EuPt4Ge12 (Im-3): theory against experiment

Lattice constant a
- measured: 8.643 Å (powder, 295 K, Guinier X-ray diffraction)
- measured: 8.636 Å (filled skutterudite)
- calculated, PBE+U: 8.755 Å

Band gap
- measured: 0 eV (filled skutterudite, a metal, no gap)
- calculated, DFT-r2SCAN: 0.00 eV